Within LDA, TiCoNiSi₂(100) (space group I-4m2, #119) (film thickness 7.1 Å) (remark: doubtful: it includes the strain energy of another functional's geometry) is found to have a surface energy of 2.67 J/m².

An indium substitutional on zinc in BaZnSbF (space group P4/nmm, #129) (on 1 of 8 sublattice sites) was studied in r2SCAN, where its substitution energy equals 0.29 eV.

The (11-20) surface of VWN2 (space group P-6m2) (5.7 Å film) was studied in PBE, where its mean distance to the nearest neighbour equals 2.014 Å, its distance between the film's outermost nuclei equals 4.038 Å and its shortest distance between two atoms equals 1.950 Å.

Within PBEsol, WMo2 (space group Fmmm) is found to have a density of states within about 0.2 eV of the Fermi level of 0.581 states/eV per atom and a mean Fermi velocity of 7.106 10⁵ m/s.

Within PBE, the (010) surface of Zn4S2SeTe (space group Cm) (8.1 Å film) is found to have an ionization potential of 5.72 eV.

Within SevenNet-0 (machine-learned potential), In₃Ga₃As₂PSb₃ (space group Pm, #6) is found to have a volume of 29.3 Å³ per atom.

The (11-20) surface of MgCd2SeTe2 (space group P3m1) (6.7 Å film) was studied in r2SCAN, where its electron affinity equals 3.47 eV.

Within SevenNet-l3i5 (machine-learned potential), In₂GaNAs₂ (space group Imm2, #44) is found to have a volume of 21.8 Å³ per atom.

Within revPBE, CuPt-ordered Ga₂PAs(11-20) (space group R3m, #160) (film thickness 6.0 Å) is found to have an ionization potential of 5.15 eV.

A neutral Zn vacancy (site 3 of 3) in 6H-ZnS (space group P63mc) (36-atom cell, Zn-rich) was studied in LDA (remark: doubtful: it includes the strain energy of another functional's geometry), where its formation energy equals 4.25 eV.

HfSnO₄(010) (space group P2₁/c, #14) (film thickness 4.8 Å) was studied in r2SCAN, where its mean distance to the nearest neighbour equals 1.971 Å, its distance between the film's outermost nuclei equals 4.422 Å and its shortest distance between two atoms equals 1.947 Å.

Fe5CoPt2Ni2 (space group Pmm2) was studied in PBEsol, where its density of states within about 0.4 eV of the Fermi level equals 0.932 states/eV per atom, its spin polarisation near the Fermi level equals -36.67 % and its largest spin moment on one atom equals 2.792 μB.

AlGa₃P₄ (space group P-43m, #215) was studied in PET-OMAD-S+D3(BJ) (machine-learned potential), where its volume equals 19.7 Å³ per atom.

InGaSe₂ (space group Cm, #8) was studied in PBE+D3(BJ), where its lattice constant a equals 16.41 Å, its lattice constant b equals 3.887 Å, its lattice constant c equals 6.758 Å, its density equals 5.327 g/cm³, its mean distance to the nearest neighbour equals 2.514 Å and its β of the conventional cell equals 97.91 °.

Within r2SCAN, neutral hydrogen in an interstitial position in stishovite (silica) (space group P4₂/mnm, #136) (24-atom supercell) is found to have a largest shift of a host atom of 0.174 Å.

Within r2SCAN, a lead substitutional on indium (5-fold site) in indium oxide (space group R3m, #160) (on 1 of 14 sublattice sites) is found to have a substitution energy of 2.59 eV.

Within PBE, GaAlN₂(11-20) (space group P3m1, #156) (film thickness 6.3 Å) is found to have an electron affinity of 3.68 eV.

titanium nitride(110) (film thickness 7.4 Å) was studied in PBEsol, where its mean distance to the nearest neighbour equals 2.011 Å, its distance between the film's outermost nuclei equals 5.876 Å and its shortest distance between two atoms equals 1.964 Å.

YSc₂In₂N₅(010) (space group Imm2, #44) (film thickness 9.2 Å) was studied in PBEsol0, where its calculated smallest direct gap equals 2.657 eV.

A tin substitutional on antimony in pyrargyrite silver thioantimonite (on 1 of 6 sublattice sites) was studied in LDA (remark: doubtful: it includes the strain energy of another functional's geometry), where its substitution energy equals -0.20 eV.

Within LDA, InAlPAs (space group P3m1, #156) is found to have a calculated band gap of 0.83 eV.

Within r2SCAN, Li₂FCl(11-20) (space group P3m1, #156) (film thickness 14.2 Å) is found to have an electron affinity of 1.49 eV.

Within PBEsol, InGaN₂(010) (space group Cm, #8) (film thickness 8.4 Å) is found to have an ionization potential of 5.53 eV.

The (110) surface of rock-salt RbBr (space group Fm-3m) (14.5 Å film) was studied in PBEsol, where its ionization potential equals 5.50 eV.

Within r2SCAN, TaSiC₂(11-20) (space group R3m, #160) (film thickness 4.8 Å) is found to have a work function of 4.46 eV.

Within r²SCAN+D3(BJ), a 2D form of magnesium chloride is found to have an electron affinity of 1.54 eV.

Within rev-vdW-DF2, Ta₂Nb₂BC(10-10) (space group P-3m1, #164) (film thickness 10.8 Å) (remark: doubtful: it includes the strain energy of another functional's geometry) is found to have a surface energy of 3.44 J/m².

Within r²SCAN+D3(BJ), hcp lanthanum(0001) (space group P6₃/mmc, #194) (film thickness 9.1 Å) is found to have a calculated band gap of 0.00 eV. As measured, bulk La (Fm-3m) has a band gap of 0 eV (a metal, no gap).

A neutral Ta vacancy in Ta2VC3 (space group P-3m1) (24-atom cell, from the pure elements) was studied in PBEsol, where its formation energy equals 4.65 eV.

A bismuth substitutional on silicon (site 1 of 6) in BaLaAuSi₃ (space group Amm2, #38) (on 1 of 12 sublattice sites) was studied in PET-OMat-S (machine-learned potential), where its substitution energy equals 0.31 eV.

LaNO₄ (space group I4₁/amd, #141) was studied in MACE-MPA-0 (machine-learned potential), where its shear modulus (Hill average) equals 21.12 GPa, its Young's modulus (Hill average) equals 58.74 GPa, its elastic constant C11 equals 123.6 GPa, its elastic constant C12 equals 28.80 GPa, its elastic constant C13 equals 75.55 GPa and its elastic constant C33 equals 318.1 GPa.

Within PW91, a 2D form of MoReS₄ is found to have a calculated band gap of 0.00 eV.